Calculated properties

1. (100)-oriented CuF6NiSr surface (C2), d_slab = 10.8 Å: MACE-MPA-0 (machine-learned potential) E_surf 0.5 J/m^2
2. BaAg8Te6 (R-3), neutral Ag vacancy (11-fold site), 30-atom cell, from the pure elements: DFT (PBEsol) formation energy 0.7 eV
3. Fe3MnPdPt, (110)-oriented slab, thickness: approx. 8 Å, indexing: ordered cell, substitution: Ni for outermost Mn: DFT (r2SCAN) (remark: doubtful: this method may have relaxed the cell to another structure than the given one) work function 4.7 eV
4. (10-10)-oriented Co2Ga3Ni surface (P-3m1), d_slab = 3.5 Å: DFT (PBEsol) ⟨dNN⟩ 2.352 Å, vertical distance between the film's topmost and bottommost nuclei 3.305 Å, closest atom–atom distance 2.321 Å
5. CoO6Sr3Zn (R-3c): DFT (r2SCAN) cell parameter a 9.499 Å, unit-cell parameter c 10.81 Å; vs expt.: a = 9.552, c = 10.888 Å (295 K, diffraction)
6. CoCu2Ni2 (I4mm): DFT (r2SCAN) net magnetization 0.6 μB/atom
7. ordered SnS1.75Te0.25 (Pm): r2SCAN+rVV10 ΔHf -0.5 eV/atom
8. HfZr2PtTe8 (P3m1), Se substituting for Te (site 3 of 8), 1 in 32: r2SCAN+D3(BJ) cell parameter a 3.983 Å, unit-cell parameter c 25.54 Å, mean distance between the dopant and its 3 nearest neighbours 2.693 Å, change in average atomic volume -0.345 %
9. (101)-oriented Ga3Ti5 surface (I4/mcm), d_slab = 8.9 Å: DFT (r2SCAN) E_surf 1.9 J/m^2
10. (101)-oriented Br4Cl2Rb2Tc surface (I4/mmm), d_slab = 11.7 Å: DFT (PBEsol) E_surf 0.1 J/m^2
11. (11-20)-oriented BaO3Pd surface (P63mc), d_slab = 11.3 Å: hybrid DFT (HSE06) electron affinity 2.9 eV
12. (111)-oriented Mg6NSi2 surface (Fm-3m), d_slab = 9.8 Å: DFT-LDA IP 4.1 eV
13. ordered Si3.5Ge2.5C (C2): DFT (r2SCAN) cell parameter a 11.55 Å, b-axis length 5.215 Å, unit-cell parameter c 8.172 Å, conventional-cell β 98.82 degrees
14. (100)-oriented HfInIr2 surface (I4/mmm), d_slab = 6.4 Å: hybrid DFT (HSE06) electronic density of states near the Fermi level (within about 0.2 eV) 0.567 states/eV per atom
15. (11-20)-oriented AuGaZr surface (P63mc), d_slab = 8.7 Å: HSE03 work function 4.5 eV
16. (100)-oriented K3NiO2 surface (P42/mnm), d_slab = 12.0 Å: DFT (r2SCAN) electron affinity 1.9 eV
17. (10-10)-oriented CoNiPt2 surface (R-3m), d_slab = 7.7 Å: DFT (PBEsol) electronic density of states near the Fermi level (within about 0.2 eV) 1.316 states/eV per atom, DOS spin polarization near EF -59.01 %, largest atomic spin magnetic moment 2.038 μB
18. CoNbRu, (11-20)-oriented slab, thickness ≈ 8 Å, Al substituted for the outermost Co: hybrid DFT (HSE06) work function 4.3 eV
19. FeZrBr6 (C2/m), Te substituting for Br (site 2 of 2), 1 in 24: r2SCAN+rVV10 (remark: doubtful: it includes the strain energy of another functional's geometry) substitution energy 2.6 eV
20. BaN6 (P21/m): hybrid DFT (HSE06) calculated widest gap in the density of states around EF 5.119 eV, calculated ε(lowest unoccupied) − ε(highest occupied) 5.119 eV
21. Sn3Se3S (P21/m): r2SCAN+rVV10 mean atomic volume 26 Å³ per atom
22. CoIr2Mn3Si6 (C2/m): DFT (PBEsol) ΔHf -0.5 eV/atom
23. NbTaTi (P3m1): DFT (r2SCAN) cell parameter a 4.638 Å, unit-cell parameter c 2.849 Å
24. S8Sn3Zr (P2/m): r2SCAN+D3(BJ) (remark: doubtful: it includes the strain energy of another functional's geometry) ΔHf -0.9 eV/atom
25. ordered GeS0.5Se0.5 (P3m1), point defect Bi(Se), 1 out of 9: DFT-LDA electronic density of states near the Fermi level (within about 0.4 eV) 0.146 states/eV per atom
26. In2S3 (Pbam), 2D sheet, 2-layer-thick film: r2SCAN+D3(BJ)-ATM harmonic mean of the directional hole effective masses 0.584 m₀
27. B7P4AsSb2 (Cm), neutral B vacancy (site 7 of 7), 42-atom cell, from the pure elements: hybrid DFT (HSE06) (remark: doubtful: it includes the strain energy of another functional's geometry) formation energy 2.3 eV
28. (10-11)-oriented Pt3Zn2 surface (R-3m), d_slab = 9.7 Å: hybrid DFT (HSE06) (remark: doubtful: it includes the strain energy of another functional's geometry) E_surf 1.7 J/m^2
29. (010)-oriented Co6HfZn5 surface (Cmmm), d_slab = 6.1 Å: hybrid DFT (HSE06) (remark: doubtful: it includes the strain energy of another functional's geometry) E_surf 0.4 J/m^2
30. Br2S2Zr (P-1), 2D sheet, 2-layer-thick film: r2SCAN+D3(BJ) IP 6.3 eV
31. (001)-oriented monoclinic Cl3CsSn surface, d_slab = 23.0 Å: DFT (PBEsol) E_surf 0.1 J/m^2
32. Sr3PtGa3Ge2 (P-62m): DFT (PBEsol) lowest zone-center optical phonon frequency (negative if imaginary) 71.84 cm-1